According to DFT (LDA), orthorhombic SnTiO₂Te (Pmm2, No. 25) (remark: doubtful) has a c-axis lattice parameter of 5.303 angstrom.
At the DFT-PBEsol level, tetragonal Pb₂SnSe₂Te (I4mm, No. 107) (-2.25% uniaxial deformation along [100]) shows a c-axis lattice parameter of 18.55 angstrom, a ρ of 7.730 g/cm3, a nearest-neighbor distance averaged over all atoms of 2.997 angstrom, a distance from selenium to the closest atom in its first coordination shell of 2.949 angstrom, a longest Se bond length in the first coordination shell of 3.192 angstrom and an avg. transverse strain εT of 0.749 %.
At the DFT (LDA) level, trigonal La₂O₃ (P3̄m1, No. 164) (under biaxial strain of +2.4% in the (101̄0) plane) shows a c-axis lattice parameter of 6.093 angstrom, a ρ of 6.805 g/cm3, a nearest-neighbor distance averaged over all atoms of 2.387 angstrom, a distance from oxygen to the closest atom in its first coordination shell of 2.337 angstrom, a longest O bond length in the first coordination shell of 2.756 angstrom and an ε⊥ (normal to the (101̄0) plane) of -2.487 %. Measurements on unstrained La2O3 (hexagonal, P-3m1) find a = 3.94, c = 6.13 Å and a density of 6.565 g/cm³.
According to DFT-PBE, famatinite-type Cu₃AsSe₄ (under biaxial strain of -0.75% in the (100) plane) has a c-axis lattice parameter of 11.11 angstrom, a ρ of 5.458 g/cm3, a nearest-neighbor distance averaged over all atoms of 2.417 angstrom, a distance from selenium to the closest atom in its first coordination shell of 2.402 angstrom, a longest Se bond length in the first coordination shell of 2.502 angstrom and an ε⊥ (normal to the (100) plane) of 0.936 %. Experiment gives unstrained Cu3AsSe4 (I-42m) a = 5.57, c = 10.957 Å (298 K) and a density of 5.61 g/cm³.
At the DFT-PBEsol level, Pb2GeSn (Pmm2) (remark: doubtful) shows a c-axis lattice parameter of 13.35 angstrom.
At the DFT-PBE level, tetragonal Pt₂Cu₃ (I4/mmm, No. 139) (remark: doubtful) shows a c-axis lattice parameter of 17.61 angstrom.
At the DFT-PBEsol level, tetragonal ordered Hf₀.₅Zr₀.₂₅Ti₀.₂₅O₂ (I4̄, No. 82) (under biaxial strain of -1.2% in the (100) plane) shows a c-axis lattice parameter of 10.23 angstrom, a ρ of 8.110 g/cm3, a nearest-neighbor distance averaged over all atoms of 1.964 angstrom, a distance from titanium to the closest atom in its first coordination shell of 1.834 angstrom, a longest Ti bond length in the first coordination shell of 1.871 angstrom and an ε⊥ (normal to the (100) plane) of 0.834 %.
According to DFT-PBE, tetragonal La₂FeAlO₆ (I4/m, No. 87) (under biaxial strain of -3% in the (110) plane) has a c-axis lattice parameter of 7.525 angstrom.
At the DFT-PBEsol level, CuAu-ordered GaSb₀.₅As₀.₅ (under biaxial strain of -0.8% in the (100) plane) shows a c-axis lattice parameter of 5.854 angstrom, a ρ of 5.478 g/cm3, a nearest-neighbor distance averaged over all atoms of 2.520 angstrom, a distance from arsenic to the closest atom in its first coordination shell of 2.489 angstrom, a longest As bond length in the first coordination shell of 2.498 angstrom and an ε⊥ (normal to the (100) plane) of 0.535 %.
At the rev-vdW-DF2 level, rhombohedral Ge₂BiSbTe₅ (R3m, No. 160) (under biaxial strain of -0.5% in the (0001) plane) (remark: doubtful) shows a c-axis lattice parameter of 53.83 angstrom.
According to DFT-PBE, Hf2Zr2N3 (R3m) (-0.75% biaxial strain in the (10-10) plane) has a c-axis lattice parameter of 31.68 angstrom, a ρ of 10.21 g/cm3, a nearest-neighbor distance averaged over all atoms of 2.254 angstrom, a distance from nitrogen to the closest atom in its first coordination shell of 2.216 angstrom, a longest N bond length in the first coordination shell of 2.318 angstrom and an ε⊥ (normal to the (101̄0) plane) of 0.668 %.
At the DFT-PBEsol level, hexagonal ordered Hf₀.₈₇₅Zr₀.₁₂₅N (P6̄m2, No. 187) (under biaxial strain of +1% in the (101̄0) plane) shows a c-axis lattice parameter of 21.76 angstrom, a ρ of 13.04 g/cm3, a nearest-neighbor distance averaged over all atoms of 2.246 angstrom, a distance from nitrogen to the closest atom in its first coordination shell of 2.239 angstrom, a longest N bond length in the first coordination shell of 2.292 angstrom and an ε⊥ (normal to the (101̄0) plane) of -0.527 %.
At the DFT-PBEsol level, LaYAl2O6 (I-42m) (+2% biaxial strain in the (100) plane) shows a c-axis lattice parameter of 7.689 angstrom, a ρ of 5.859 g/cm3, a nearest-neighbor distance averaged over all atoms of 2.008 angstrom, a distance from oxygen to the closest atom in its first coordination shell of 1.898 angstrom, a longest O bond length in the first coordination shell of 1.925 angstrom and an ε⊥ (normal to the (100) plane) of -1.234 %.
At the PBE+D3(BJ) level, hexagonal WReSe₄ (P6̄m2, No. 187) (remark: doubtful) shows a c-axis lattice parameter of 12.66 angstrom.
According to PBE+D3(BJ), ZnMgBr2I2 (Pmm2) (remark: doubtful) has a c-axis lattice parameter of 11.97 angstrom.
At the DFT-PBE level, CoCuAl2 (R3m) (+2% biaxial strain in the (10-10) plane) shows a c-axis lattice parameter of 25.19 angstrom, a ρ of 5.340 g/cm3, a nearest-neighbor distance averaged over all atoms of 2.519 angstrom, a distance from aluminum to the closest atom in its first coordination shell of 2.456 angstrom, a longest Al bond length in the first coordination shell of 2.910 angstrom and an ε⊥ (normal to the (101̄0) plane) of -2.002 %.
At the DFT-PBEsol level, wurtzite GaP (under biaxial strain of +2% in the (101̄0) plane) shows a c-axis lattice parameter of 6.441 angstrom, a ρ of 4.047 g/cm3, a nearest-neighbor distance averaged over all atoms of 2.358 angstrom, a distance from gallium to the closest atom in its first coordination shell of 2.358 angstrom, a longest Ga bond length in the first coordination shell of 2.398 angstrom and an ε⊥ (normal to the (101̄0) plane) of -1.041 %. As measured, GaP (P63mc) has a = 3.842, c = 6.335 Å (nanostructure, synchrotron X-ray diffraction). As measured, unstrained GaP (zincblende, F-43m) has a density of 4.13 g/cm³ (300 K).
According to DFT-PBEsol, tetragonal ReMoO₆ (P42₁2, No. 90) (under biaxial strain of -1% in the (100) plane) has a c-axis lattice parameter of 7.527 angstrom, a ρ of 5.921 g/cm3, a nearest-neighbor distance averaged over all atoms of 1.868 angstrom, a distance from rhenium to the closest atom in its first coordination shell of 1.834 angstrom, a longest Re bond length in the first coordination shell of 1.885 angstrom and an ε⊥ (normal to the (100) plane) of 0.455 %.
At the DFT-PBE level, SnCd2Se3 (I4/mmm) (+1.2% biaxial strain in the (100) plane) shows a c-axis lattice parameter of 17.65 angstrom, a ρ of 6.336 g/cm3, a nearest-neighbor distance averaged over all atoms of 2.883 angstrom, a distance from selenium to the closest atom in its first coordination shell of 2.857 angstrom, a longest Se bond length in the first coordination shell of 2.993 angstrom and an ε⊥ (normal to the (100) plane) of -1.060 %.
At the DFT-PBEsol level, tetragonal CuO (P4₂/mmc, No. 131) (under biaxial strain of +3% in the (100) plane) shows a c-axis lattice parameter of 5.279 angstrom, a ρ of 5.935 g/cm3, a nearest-neighbor distance averaged over all atoms of 1.953 angstrom, a distance from oxygen to the closest atom in its first coordination shell of 1.942 angstrom, a longest O bond length in the first coordination shell of 1.984 angstrom and an ε⊥ (normal to the (100) plane) of -3.011 %. As measured, unstrained CuO (tenorite, C2/c) has a density of 6.508 g/cm³ (299 K).
At the DFT-PBE level, tetragonal Pt₂CuIn (P4/mmm, No. 123) (-1% uniaxial deformation along [100]) shows a c-axis lattice parameter of 3.850 angstrom, a ρ of 14.91 g/cm3, a nearest-neighbor distance averaged over all atoms of 2.786 angstrom, a distance from platinum to the closest atom in its first coordination shell of 2.786 angstrom, a longest Pt bond length in the first coordination shell of 2.868 angstrom and an avg. transverse strain εT of 0.398 %.
According to rev-vdW-DF2, trigonal NbMoS₃Se (P3m1, No. 156) (under biaxial strain of -1.2% in the (101̄0) plane) has a c-axis lattice parameter of 12.18 angstrom, a ρ of 5.370 g/cm3, a nearest-neighbor distance averaged over all atoms of 2.457 angstrom, a distance from selenium to the closest atom in its first coordination shell of 2.537 angstrom, a longest Se bond length in the first coordination shell of 2.547 angstrom and an ε⊥ (normal to the (101̄0) plane) of 0.423 %.
At the DFT-PBEsol level, tetragonal Ba₂TiTaO₆ (P4/mmm, No. 123) (under biaxial strain of +1.2% in the (100) plane) shows a c-axis lattice parameter of 8.190 angstrom, a ρ of 7.416 g/cm3, a nearest-neighbor distance averaged over all atoms of 2.172 angstrom, a distance from oxygen to the closest atom in its first coordination shell of 2.006 angstrom, a longest O bond length in the first coordination shell of 2.076 angstrom and an ε⊥ (normal to the (100) plane) of -0.657 %.
At the DFT-PBEsol level, orthorhombic PtPN₃ (Amm2, No. 38) (remark: doubtful) shows a c-axis lattice parameter of 10.29 angstrom.
According to DFT-PBE, InFe2GaO6 (P-3m1) (+1.5% biaxial strain in the (10-10) plane) has a c-axis lattice parameter of 12.38 angstrom, a ρ of 5.628 g/cm3, a nearest-neighbor distance averaged over all atoms of 2.008 angstrom, a distance from gallium to the closest atom in its first coordination shell of 2.075 angstrom, a longest Ga bond length in the first coordination shell of 2.146 angstrom and an ε⊥ (normal to the (101̄0) plane) of -1.627 %.
According to DFT-PBEsol, hexagonal ordered Cd₀.₅Zn₀.₅S (P6₃mc, No. 186) (under biaxial strain of -1% in the (101̄0) plane) has a c-axis lattice parameter of 12.93 angstrom, a ρ of 4.625 g/cm3, a nearest-neighbor distance averaged over all atoms of 2.363 angstrom, a distance from sulfur to the closest atom in its first coordination shell of 2.304 angstrom, a longest S bond length in the first coordination shell of 2.500 angstrom and an ε⊥ (normal to the (101̄0) plane) of 1.033 %.
At the DFT-PBE level, tetragonal ordered HfGe₀.₅Si₀.₅O₄ (I4̄, No. 82) (under biaxial strain of +1% in the (100) plane) shows a c-axis lattice parameter of 10.67 angstrom, a ρ of 7.833 g/cm3, a nearest-neighbor distance averaged over all atoms of 1.801 angstrom, a distance from oxygen to the closest atom in its first coordination shell of 1.676 angstrom, a longest O bond length in the first coordination shell of 1.792 angstrom and an ε⊥ (normal to the (100) plane) of -0.826 %.
At the DFT-PBE level, hexagonal Cd₃B₂Ge₃C₂ (P6̄m2, No. 187) (remark: doubtful) shows a c-axis lattice parameter of 14.03 angstrom.
At the DFT-PBEsol level, beta-Ge₃N₄ (P6₃/m, No. 176) (-2.25% uniaxial deformation along [11̄00]) shows a c-axis lattice parameter of 3.091 angstrom, a ρ of 5.307 g/cm3, a nearest-neighbor distance averaged over all atoms of 1.830 angstrom, a distance from nitrogen to the closest atom in its first coordination shell of 1.823 angstrom, a longest N bond length in the first coordination shell of 1.846 angstrom and an avg. transverse strain εT of 0.684 %. In the lab, unstrained Ge3N4 (phase not stated) shows a density of 5.25 g/cm³ (300 K). In the lab, unstrained Ge3N4 (β, P63/m) shows a = 8.038, c = 3.074 Å.
According to DFT-PBE, rhombohedral Sb (R-3m) (-2.4% uniaxial strain along [0001]) (remark: doubtful) has a c-axis lattice parameter of 11.18 angstrom. In the lab, unstrained Sb (rhombohedral, R-3m) shows a = 4.307, c = 11.273 Å (hexagonal axes).
According to DFT-PBE, rhombohedral ordered Hf₀.₅Zr₀.₅NiSn (R3m, No. 160) (under biaxial strain of +4.5% in the (112̄0) plane) has a c-axis lattice parameter of 22.20 angstrom, a ρ of 8.492 g/cm3, a nearest-neighbor distance averaged over all atoms of 2.655 angstrom, a distance from tin to the closest atom in its first coordination shell of 2.664 angstrom, a longest Sn bond length in the first coordination shell of 2.783 angstrom and an ε⊥ (normal to the (112̄0) plane) of -3.027 %.
According to DFT-PBEsol, tetragonal V₂RuFe (P4/mmm, No. 123) (under biaxial strain of +1.6% in the (100) plane) has a c-axis lattice parameter of 5.868 angstrom, a ρ of 8.576 g/cm3, a nearest-neighbor distance averaged over all atoms of 2.511 angstrom, a distance from iron to the closest atom in its first coordination shell of 2.487 angstrom, a longest Fe bond length in the first coordination shell of 2.487 angstrom and an ε⊥ (normal to the (100) plane) of -1.631 %.